First-principles data

1. Zr4NiCu(101) surface in P4/mcc, no. 124, 4.0 Å thick: HSE06 near-Fermi-level density of states (DOS, window half-width ≈ 0.2 eV) 0.836 states/eV per atom
2. PtPbAsO6 in P312, no. 149, neutral Li at an interstitial site, supercell size: 27 atoms, reference: pure elements: r²SCAN energy of formation -3.2 eV
3. InPbClI2 in Cmcm, no. 63: LDA CBM effective mass 0.40 m₀
4. orthorhombic CuGeO3 in Pmma, sheet, 2 layers: r2SCAN+D3(BJ) (remark: not the ground state) calculated band-gap energy 1.0 eV; vs measured: bulk CuGeO3 (Pmma): optical gap = 3.5 eV (roughly, at an unstated temperature, from the absorption edge)
5. PbSnSe2 in Cmmm: r²SCAN formation enthalpy -0.5 eV/atom
6. K2Pb2Ge2O7 in P-3: r²SCAN Hill-averaged shear modulus G_H 24.90 GPa, VRH-averaged elastic modulus E 63.15 GPa, elastic tensor component C11 102.2 GPa, elastic tensor component C12 40.63 GPa, elastic tensor component C13 19.86 GPa, elastic tensor component C33 62.75 GPa
7. Co3Ga2Al in P4/mmm, (110) surface, 6.0 Å film: r2SCAN+rVV10 calculated band-gap energy 0.0 eV
8. Rh2Pd in P-3m1, no. 164, Zn-for-Pd substitution, substituted fraction x = 1/9: r2SCAN+SOC energy of substitution -1.2 eV
9. MgAlNO in Pca21, no. 29, Ga-for-Al substitution, doped with 25% gallium: MGGAC calculated maximum bandgap in the neighbourhood of the Fermi energy 3.718 eV, calculated electronic gap between occupied and empty levels 3.718 eV
10. PtAu2Zn in P4mm: r2SCAN+rVV10 near-Fermi-level density of states (DOS, window half-width ≈ 0.4 eV) 0.288 states/eV per atom
11. K2RuO2F4 in C2/m, no. 12, Cl-for-O substitution, substituted fraction x = 1/8: GGA-PBEsol total magnetic moment per cell 3 μ_B
12. Si2GeSn in P-4m2, Sb substituting for Sn, 1 in 8: GGA-PBEsol unit-cell parameter a 4.078 Å, unit-cell parameter c 5.792 Å, average distance from the impurity site to the 4 nearest atoms 2.598 Å, relative variation of the volume per atom 0.259 %
13. RuCu8Al3 in P3m1, no. 156: r2SCAN+SOC near-Fermi-level density of states (DOS, window half-width ≈ 0.4 eV) 0.346 states/eV per atom
14. Mo3VTe8 in Imm2, no. 44, neutral Mo antisite on the Te site (site 3 of 4), supercell size: 24 atoms, reference: pure elements: optB88-vdW (remark: doubtful: it includes the strain energy of another functional's geometry) energy of formation 3.8 eV
15. Mg6CrMnO8 in P4/mmm, no. 123, neutral O self-interstitial, supercell size: 32 atoms, reference: pure elements: OFR2 (remark: doubtful: it includes the strain energy of another functional's geometry) energy of formation 0.4 eV
16. Mn3Rh, (111)-oriented slab, thickness ≈ 8 Å, Fe substituted for the outermost Mn: HSE06 (remark: doubtful: the cells may be in different spin or electronic states, so their differences needn't come from the stated change) work function 4.5 eV
17. K2CdGeO4(100) surface in I-4, no. 82, 8.8 Å thick: vdW-DF2 (remark: doubtful: it includes the strain energy of another functional's geometry) surface formation energy 0.6 J/m^2
18. YB2C2 in I4/mcm, no. 140: r²SCAN formation enthalpy -0.6 eV/atom
19. HfZrSn(100) surface in P4/nmm, no. 129, 6.1 Å thick: GGA-PBEsol surface formation energy 2.0 J/m^2
20. hcp Ag in P63/mmc, no. 194, Pd on a lattice site, substituted fraction x = 1/36: OFR2 near-Fermi-level density of states (DOS, window half-width ≈ 0.4 eV) 0.298 states/eV per atom
21. Bi3GaS3Se3 in Pm, no. 6: r2SCAN+rVV10 average distance from Se to its 3 nearest neighbors 2.788 Å
22. Ca3ScCoO6 in R-3c, no. 167: GGA-PBEsol unit-cell parameter a 9.084 Å, unit-cell parameter c 10.43 Å
23. cubic perovskite SrFeO3: r²SCAN atomic volume 11 Å3/atom
24. Th3P4 in I-43d, no. 220: HSE06 calculated maximum bandgap in the neighbourhood of the Fermi energy 0.675 eV, calculated electronic gap between occupied and empty levels 0.675 eV; vs measured: band gap = 0.44 eV (experimental value quoted from Schoenes et al.)